DFT results

[r2SCAN+SOC] SnHf3O8 [No. 121]: mean atomic volume = 11.2 Å³ per atom
[WC] Be2CaAs2 [No. 164], uniaxially strained by -1% along [0001]: theoretical band-gap energy = 0.60 eV
[SevenNet-l3i5 (machine-learned potential)] ZnMnO2 [No. 156], (0001) plane strained biaxially by -3%: E(ε) − E(0) = 9.869 meV atom⁻¹, mean biaxial stress (tension positive) = -4.118 GPa
[PBEsol] Nb3CrN4 [Imm2], -1% biaxial strain in the (010) plane: unit cell dimension a = 2.860 angstrom, b-axis lattice constant = 11.20 angstrom, cell parameter along the c axis = 4.925 angstrom, crystallographic density Dx = 8.142 g/cm^3, nearest-neighbor distance averaged over all atoms = 2.128 angstrom, shortest center-to-vertex distance in the Nb coordination polyhedron = 2.131 angstrom
[LDA] ZrSiC2 [No. 156], (0001) plane strained biaxially by -1%: theoretical lowest direct band-gap energy E_dir = 0.561 eV
[HSE06] CdHgTe2 [P3m1], at 1 GPa: theoretical lowest direct band-gap energy E_dir = 0.524 eV
[PBEsol] Ge, sheet: min. optical phonon freq. at Γ (imag. as negative) = -132.6 cm^-1
[PBE] Pb3SSe2 [No. 71], (001) plane strained biaxially by +1.2%: mean atomic volume = 29.5 Å³ per atom
[r2SCAN] ordered HfSn0.5Si0.5O4 [No. 119], uniaxially strained by -1.2% along [110]: mean atomic volume = 11.9 Å³ per atom
[PBE] VPt3 [Pm-3m], -1% biaxial strain in the (111) plane: electronic density of states near the Fermi level (within about 0.2 eV) = 1.109 states/eV per atom, near-EF spin polarization = 72.50 %, maximum local spin moment = 1.430 μB, E(ε) − E(0) = 4.615 meV atom⁻¹, mean biaxial stress (tension positive) = -4.950 GPa; vs expt.: unstrained VPt3 (phase not stated): ordered moment 1 μB (for V, 1.7 K, atomically ordered)
[PBE] NaLiB2O4 [I-4] (remark: doubtful): hole effective mass mh* harmonically averaged over directions = 3.402 m_e
[rigid-ion Morse (force field)] tetragonal perovskite TiBaO3, uniaxially strained by -4.5% along [001] (remark: doubtful): E(ε) − E(0) = 12.38 meV atom⁻¹, uniaxial normal stress (compression negative) = -7.177 GPa
[PBEsol] YGaIn2N4 [No. 6], pressurized to 6 GPa: hole effective mass mh* harmonically averaged over directions = 1.746 m_e
[B3LYP] ordered In0.5Al0.5N [No. 156], in the unit cell of InGaN2: theoretical band-gap energy = 2.42 eV; vs expt.: In0.5Al0.5N (alloy, wurtzite, P63mc): optical gap 2.56 eV (film, sputtered on sapphire, degenerate n-type 10^20-10^21 cm-3, Burstein-Moss shifted)
[PET-OMAD-S (machine-learned potential)] ZnRe2 [No. 139]: formation energy per atom = 0.14 eV atom⁻¹
[PET-OMat-S (machine-learned potential)] HfZrO4 [P-4m2], at 4 GPa: min. optical phonon freq. at Γ (imag. as negative) = 94.66 cm^-1
[Vashishta (force field)] wurtzite SiC, starting prototype: wurtzite: incompressibility = 236 GPa; vs expt.: SiC (phase not stated): bulk modulus 220 GPa (approximate)
[PBEsol] FeSn2 [Fmmm]: theoretical band-gap energy = 0.00 eV
[r2SCAN] NiI2 [No. 12]: theoretical band-gap energy = 0.98 eV; vs expt.: band gap 1.58 eV (7 K, photocurrent spectroscopy)
[PBEsol] Hf2N2S [No. 194], (0001) plane strained biaxially by -4.5%: min. optical phonon freq. at Γ (imag. as negative) = 56.38 cm^-1
[rev-vdW-DF2] MgGeSn4O6 [No. 99], pressurized to 1.5 GPa: unit cell dimension a = 3.832 angstrom, cell parameter along the c axis = 13.13 angstrom, crystallographic density Dx = 5.751 g/cm^3, nearest-neighbor distance averaged over all atoms = 2.142 angstrom, shortest center-to-vertex distance in the O coordination polyhedron = 1.972 angstrom, longest O–X distance (X = first-shell neighbor) = 2.254 angstrom
[PET-OMat-S (machine-learned potential)] TiN [Fm-3m], on the lattice of InN: elastic stiffness constant C11 = 28.80 GPa, elastic stiffness constant C12 = 47.73 GPa, elastic stiffness constant C44 = 109.5 GPa
[SCAN] FeCo2Ni [C2/m]: electronic density of states near the Fermi level (within about 0.2 eV) = 0.668 states/eV per atom, average Fermi velocity = 4.075 10⁵ m/s, near-EF spin polarization = -59.36 %, maximum local spin moment = 2.900 μB
[PBEsol] Cu3Co3V2 [No. 12], uniaxially strained by -4.5% along [001] (remark: doubtful): uniaxial normal stress (compression negative) = -6.089 GPa